Simulation summary

When NiMn (P4/mmm) is measured, a = 2.61, c = 3.49 Å (diffraction). When L10 NiMn [P4/mmm] is calculated with GGA-PBE, the unit-cell edge length a is 2.890 angstrom, the lattice constant c is 2.980 angstrom, the mass per unit volume is 7.581 g cm⁻³ and the nearest-neighbor distance averaged over all atoms is 2.529 angstrom.
Experiment gives WO3 (triclinic, P-1) a density of 7.16 g/cm³. When the tungsten oxide WO$_{3}$ [P2$_{1}$/c, monoclinic] is calculated with GGA-PBEsol, the unit-cell edge length a is 5.327 angstrom, the unit cell dimension b is 5.281 angstrom, the lattice constant c is 7.719 angstrom, the mass per unit volume is 7.091 g cm⁻³ and the conventional unit cell angle β is 90.68 degrees.
In the lab, SrTiO3 (cubic, Pm-3m) at ambient pressure shows a density of 5.116 g/cm³ (single crystal, 293 K). When the strontium titanium oxide SrTiO$_{3}$ [P4mm, tetragonal] (under an applied pressure of 10 GPa) is calculated with GGA-PBEsol, the unit-cell edge length a is 3.833 angstrom, the lattice constant c is 3.833 angstrom, the mass per unit volume is 5.409 g cm⁻³, the nearest-neighbor distance averaged over all atoms is 2.075 angstrom, the longest Sr bond length in the first coordination shell is 2.712 angstrom and the ΔV/V is -4.867 %.
We ran r²SCAN on the lead zirconium hafnium oxide Pb$_{2}$ZrHfO$_{6}$ [R3m, rhombohedral] (uniaxially strained by +1.6% along [0001]) and found that its unit-cell edge length a is 5.846 angstrom, its lattice constant c is 14.81 angstrom, its mass per unit volume is 8.868 g cm⁻³, its nearest-neighbor distance averaged over all atoms is 2.112 angstrom and its mean transverse strain ε$_{trans}$ is -0.371 %.
We ran GGA-PBEsol on the rubidium lithium magnesium fluoride RbLiMgF$_{4}$ [P4/mmm, tetragonal] (under an applied pressure of 2 GPa) and found that its unit-cell edge length a is 3.853 angstrom, its lattice constant c is 6.681 angstrom, its mass per unit volume is 3.225 g cm⁻³, its nearest-neighbor distance averaged over all atoms is 2.090 angstrom, its minimum distance from Li to its nearest neighbors is 1.927 angstrom and its longest Li bond length in the first coordination shell is 1.927 angstrom.
When unstrained K3Sb (hexagonal, Na3As type, P63/mmc) is measured, the density is 2.36 g/cm³ (X-ray density). When unstrained K3Sb (α, P63/mmc) is measured, a = 6.03, c = 10.69 Å. We ran GGA-PBEsol on the potassium antimonide K$_{3}$Sb [P6$_{3}$/mmc, hexagonal] (+2% isotropic strain within the (0001) plane) and found that its unit-cell edge length a is 6.141 angstrom, its lattice constant c is 10.63 angstrom, its mass per unit volume is 2.286 g cm⁻³, its nearest-neighbor distance averaged over all atoms is 3.525 angstrom, its minimum distance from Sb to its nearest neighbors is 3.518 angstrom and its longest Sb bond length in the first coordination shell is 3.975 angstrom.
We ran GGA-PBEsol on Na$_{3}$SbS$_{3}$ [R3c, rhombohedral] (under an applied pressure of 6 GPa) and found that its unit-cell edge length a is 11.22 angstrom, its lattice constant c is 7.360 angstrom, its mass per unit volume is 3.565 g cm⁻³, its nearest-neighbor distance averaged over all atoms is 2.580 angstrom, its minimum distance from Sb to its nearest neighbors is 2.467 angstrom and its longest Sb bond length in the first coordination shell is 2.467 angstrom.
When Ge$_{3}$Si$_{3}$N$_{8}$ [Cc, monoclinic] (+2.4% isotropic strain within the (001) plane) is calculated with GGA-PBE, the unit-cell edge length a is 8.246 angstrom, the unit cell dimension b is 14.24 angstrom, the lattice constant c is 5.756 angstrom, the mass per unit volume is 4.071 g cm⁻³, the nearest-neighbor distance averaged over all atoms is 1.788 angstrom and the minimum distance from N to its nearest neighbors is 1.756 angstrom.
In the lab, unstrained TaN (WC type, P-6m2) shows a = 2.936, c = 2.886 Å. In the lab, unstrained TaN (phase not stated) shows a density of 14.4 g/cm³. We ran GGA-PBEsol on θ-TaN [P$\bar{6}$m2, hexagonal] (-2.4% isotropic strain within the (0001) plane) and found that its unit-cell edge length a is 2.854 angstrom, its lattice constant c is 2.898 angstrom, its mass per unit volume is 15.84 g cm⁻³, its nearest-neighbor distance averaged over all atoms is 2.194 angstrom, its minimum distance from Ta to its nearest neighbors is 2.194 angstrom and its longest Ta bond length in the first coordination shell is 2.194 angstrom.
When the tungsten molybdenum telluride W$_{3}$MoTe$_{8}$ [Pm, monoclinic] is calculated with PBE+D3(BJ), the unit-cell edge length a is 6.279 angstrom, the unit cell dimension b is 3.487 angstrom, the lattice constant c is 13.48 angstrom, the mass per unit volume is 9.385 g cm⁻³, the nearest-neighbor distance averaged over all atoms is 2.743 angstrom and the conventional unit cell angle β is 90.28 degrees.
We ran GGA-PBE on the gallium aluminum antimonide Ga$_{2}$Al$_{3}$Sb$_{5}$ [I$\bar{4}$m2, tetragonal] (under an applied pressure of 6 GPa) and found that its unit-cell edge length a is 4.273 angstrom, its lattice constant c is 29.91 angstrom, its mass per unit volume is 5.043 g cm⁻³ and its nearest-neighbor distance averaged over all atoms is 2.607 angstrom.
When In3GaP4 [R3m] (+1.5% uniaxial strain along [0001]) is calculated with GGA-PBEsol, the unit-cell edge length a is 4.066 angstrom, the lattice constant c is 40.67 angstrom, the mass per unit volume is 4.603 g cm⁻³, the nearest-neighbor distance averaged over all atoms is 2.477 angstrom, the minimum distance from P to its nearest neighbors is 2.370 angstrom and the longest P bond length in the first coordination shell is 2.569 angstrom.
Experimentally, Ta2O5 (phase not stated) at ambient pressure has a density of 8.2 g/cm³ (given as specific gravity). We ran GGA-PBEsol on the tantalum oxide Ta$_{2}$O$_{5}$ [I4/mmm, tetragonal] (under an applied pressure of 10 GPa) and found that its unit-cell edge length a is 5.219 angstrom, its lattice constant c is 9.105 angstrom, its mass per unit volume is 5.916 g cm⁻³, its nearest-neighbor distance averaged over all atoms is 1.872 angstrom and its shortest Ta nearest-neighbor distance is 1.838 angstrom.
As measured, Al2O3 (C2/m) has a = 11.795, b = 2.91, c = 5.621 Å (powder, diffraction structure refinement, on the paper's own axes). As measured, unstrained Al2O3 (θ, C2/m) has a density of 3600 kg/m³ (approximate value). When θ-Al2O3 [C2/m] (-1% uniaxial strain along [001]) is calculated with GGA-PBEsol, the unit-cell edge length a is 11.87 angstrom, the unit cell dimension b is 2.920 angstrom, the lattice constant c is 5.581 angstrom, the mass per unit volume is 3.604 g cm⁻³, the nearest-neighbor distance averaged over all atoms is 1.789 angstrom and the minimum distance from O to its nearest neighbors is 1.756 angstrom.
When Ge$_{2}$C$_{3}$ [R3m, rhombohedral] (-1.5% isotropic strain within the (0001) plane) is calculated with r2SCAN+rVV10, the unit-cell edge length a is 2.830 angstrom, the lattice constant c is 46.74 angstrom, the mass per unit volume is 5.573 g cm⁻³, the nearest-neighbor distance averaged over all atoms is 1.765 angstrom, the minimum distance from Ge to its nearest neighbors is 1.847 angstrom and the longest Ge bond length in the first coordination shell is 2.500 angstrom.
We ran GGA-PBEsol on Al$_{2}$Ga$_{4}$P$_{5}$As [Cm, monoclinic] (-2% isotropic strain within the (001) plane) and found that its unit-cell edge length a is 14.10 angstrom, its unit cell dimension b is 3.791 angstrom, its lattice constant c is 9.371 angstrom, its mass per unit volume is 3.874 g cm⁻³, its nearest-neighbor distance averaged over all atoms is 2.343 angstrom and its minimum distance from Al to its nearest neighbors is 2.336 angstrom.
We ran GGA-PBE on K2TaSbO6 [P4/mmm] (at 10 GPa) and found that its unit-cell edge length a is 3.953 angstrom, its lattice constant c is 7.868 angstrom, its mass per unit volume is 6.441 g cm⁻³, its nearest-neighbor distance averaged over all atoms is 2.132 angstrom and its mean distance between the antimony site and the 6 closest atoms is 1.971 angstrom.
We ran r²SCAN on the barium tin hafnium oxide BaSnHf$_{2}$O$_{6}$ [Pmm2, orthorhombic] (+0.8% isotropic strain within the (001) plane) and found that its unit-cell edge length a is 4.177 angstrom, its unit cell dimension b is 8.352 angstrom, its lattice constant c is 4.141 angstrom, its mass per unit volume is 8.149 g cm⁻³, its nearest-neighbor distance averaged over all atoms is 2.162 angstrom and its minimum distance from O to its nearest neighbors is 2.001 angstrom.
When YIn3N4 [Cmmm] is calculated with GGA-PBE, the unit-cell edge length a is 6.705 angstrom, the unit cell dimension b is 9.461 angstrom, the lattice constant c is 3.401 angstrom, the mass per unit volume is 7.533 g cm⁻³, the nearest-neighbor distance averaged over all atoms is 2.351 angstrom and the minimum distance from N to its nearest neighbors is 2.319 angstrom.
When FeB2O4F [P1] is calculated with PBE+U, the unit-cell edge length a is 6.181 angstrom, the unit cell dimension b is 6.181 angstrom and the lattice constant c is 6.308 angstrom.
Measurements on unstrained AlCu (η, C2/m) find a density of 5.31 g/cm³. We ran GGA-PBEsol on intermetallic AlCu [P4/mmm, tetragonal] (uniaxially strained by -1.5% along [110]) and found that its unit-cell edge length a is 2.763 angstrom, its lattice constant c is 3.411 angstrom, its mass per unit volume is 5.772 g cm⁻³, its nearest-neighbor distance averaged over all atoms is 2.587 angstrom, its minimum distance from Al to its nearest neighbors is 2.587 angstrom and its longest Al bond length in the first coordination shell is 2.763 angstrom.
We ran PBE+U on NaLiMnF4 [P4122] and found that its unit-cell edge length a is 6.367 angstrom and its lattice constant c is 8.952 angstrom.
Measurements on Tm4NiCd (F-43m) find a = 13.31 Å (Guinier powder X-ray diffraction). We ran GGA-PBE on intermetallic Tm$_{4}$NiCd [F$\bar{4}$3m, cubic] and found that its unit-cell edge length a is 13.31 angstrom.
We ran GGA-PBEsol on AlInPAs [Pmm2, orthorhombic] (-0.75% isotropic strain within the (001) plane) and found that its unit-cell edge length a is 4.037 angstrom, its unit cell dimension b is 4.063 angstrom, its lattice constant c is 5.818 angstrom, its mass per unit volume is 4.310 g cm⁻³, its nearest-neighbor distance averaged over all atoms is 2.445 angstrom and its minimum distance from As to its nearest neighbors is 2.454 angstrom.